{"formula": "Fe2TiSi", "sg": "Fm-3m", "case": "elements: metals", "xc": "r²SCAN+rVV10", "ΔE for the lowest-energy site swap of two unlike atoms [eV]": 2.06}
{"formula": "Al2ZnGeAs4", "sg": "P2221, No. 17", "xc": "HSE06", "magnetic moment [μ_B/atom]": 0.00}
{"formula": "Al2NiGeO6", "sg": "R3, No. 146", "xc": "HSE06", "B (HSE06) [GPa]": 239, "elastic shear modulus μ at the HSE06 level [GPa]": 134, "modulus of elasticity (HSE06) [GPa]": 338}
{"formula": "NaBi3O3SICl", "sg": "P21/m", "xc": "HSE06", "computed lowest direct bandgap [eV]": 2.02}
{"formula": "Cu11Ba", "sg": "I41/amd, No. 141", "case": "slab: large", "xc": "r2SCAN", "H adsorption energy (r2SCAN) [eV]": -0.50, "E_ads of CH3 (r2SCAN) [eV]": 0.38, "r²SCAN adsorption energy difference ΔE_H − ΔE_CH3 [eV]": -0.88}
{"formula": "alpha-BiMn", "case": "(11-22) surface plane, slab: large", "xc": "r2SCAN", "H adsorption energy (r2SCAN) [eV]": 0.21, "E_ads of CO (r2SCAN) [eV]": -0.77, "r²SCAN adsorption energy difference ΔE_H − ΔE_CO [eV]": 0.98}
{"formula": "Ti5H4S2", "sg": "I4/mmm, No. 139", "xc": "PBEsol", "formation energy per atom [eV/atom]": -0.84}
{"formula": "HgIn2Se4", "sg": "Fd-3m", "xc": "r²SCAN+rVV10", "formation energy per atom [eV/atom]": -0.57}
{"formula": "Os2Re6HfScHo2", "sg": "P3m1, No. 156", "case": "(01-13) surface plane", "xc": "r2SCAN", "surface energy per unit area [J m⁻²]": 2.65}
{"formula": "InGaO3", "sg": "R3c", "xc": "r2SCAN", "volume [Å3/atom]": 11.0, "experiment": "InGaO3 (P63/mmc): volume = 11.42 Å³/atom (diffraction)"}
{"formula": "Ti8C2N3", "sg": "R-3m, No. 166", "xc": "r2SCAN", "K_0 [GPa]": 199}
{"formula": "PdSrO3", "sg": "Pnma, No. 62", "xc": "r2SCAN", "volumetric mass density [g/cm^3]": 6.45, "E_coh per atom [eV/atom]": 4.53}